First-principles data

rVV10 predicts that β-PbO in Pbcm (+1% biaxial strain in the (100) plane, other dimensions held) has a calculated band gap of 1.86 eV. When unstrained PbO (massicot (β), Pbcm) is measured, the band gap is 2.8 eV (approximate value). DD-r2SCANH gives orthorhombic BSeF in Amm2, #38 a calculated band gap of 4.51 eV. HSE06 gives orthorhombic Ag2HgGeS2Te2 in Fmm2, #42 (remark: doubtful) a calculated band gap of 0.48 eV. HSE06 gives zinc-blende CoN (at a pressure of 12 GPa) a calculated band gap of 0.00 eV. HSE06 gives cubic Hf4CN3 in Pm-3m, #221 a calculated band gap of 0.00 eV. LAK gives cubic ScPtAs in F-43m, #216 a calculated band gap of 0.00 eV. PBEsol+D3(BJ) predicts that orthorhombic InGaNBi in Pmn21, #31 (cell parameters taken from InGaNSb) has a calculated band gap of 0.00 eV. TM gives orthorhombic NbRh in Cmmm, #65 a calculated band gap of 0.00 eV. When NbRh (phase not stated) is measured, the band gap is 0 eV (a metal, no gap). HSE06 gives trigonal Cs2HfF6 in P-3m1, #164 (cell parameters taken from Fr2HfF6) a calculated band gap of 9.32 eV. HSE06 predicts that TaNb2Pd3 in P4/mmm has a calculated band gap of 0.00 eV. r2SCAN gives orthorhombic InGa2N3 in Imm2, #44 (under biaxial strain of +2% in the (100) plane, other dimensions fixed) a calculated band gap of 0.77 eV. RS-DDH gives trigonal NaLiSrSe2 in P3m1, #156 a calculated band gap of 4.24 eV. PBEsol predicts that cubic ordered Mg0.75Hg0.25Te in P-43m, #215 (at a pressure of 6 GPa) has a calculated band gap of 1.36 eV. PBEsol+DMFT predicts that rhombohedral PtPdCo3Ni in R3m, #160 has a calculated band gap of 0.00 eV. HSE06 predicts that scheelite-type YVO4 in I41/a, #88 has a calculated band gap of 4.38 eV. When YVO4 (I41/amd) is measured, the optical gap is 3.78 eV (at an unstated temperature, by optical absorption, on a single crystal). HSE06 predicts that Pb2MgS2Se in P-3m1 (on the lattice of Pb2CdS2Se) has a calculated band gap of 1.06 eV. LDA predicts that rhombohedral Sr4N2HI in R-3m, #166 has a calculated band gap of 1.90 eV. HSE06+D3(BJ) predicts that trigonal HfSnS4 in P-3m1, #164 ((0001) plane strained biaxially by +1.5%) has a calculated band gap of 1.88 eV. LMBJ predicts that monoclinic ordered Cd0.25Mg0.75S0.5Te0.5 in Pm, #6 ((001) plane strained biaxially by -0.75%) has a calculated band gap of 2.13 eV. HSE06 gives trigonal Al3PAs2 in P3m1, #156 ((0001) plane strained biaxially by +1.6%) a calculated band gap of 2.08 eV. PBEsol gives orthorhombic Ca2MoCuN2 in Pmmm, #47 (remark: doubtful: it relaxed to a cell whose proportions differ from the given one's by over 8%) a calculated band gap of 0.00 eV. DD-r2SCANH gives rhombohedral Rb2YGaBr6 in R-3, #148 a calculated band gap of 5.42 eV. OFR2 gives tetragonal LaTiRh2Zn in I-4m2, #119 (cell parameters taken from LaTiPt2Zn) a calculated band gap of 0.00 eV. r2SCAN gives hcp Ru in P63/mmc, #194 (uniaxial strain ε = +2% along [1-100]) a calculated band gap of 0.00 eV. Measurements on unstrained Ru (P63/mmc) find a band gap of 0 eV (a metal, no gap).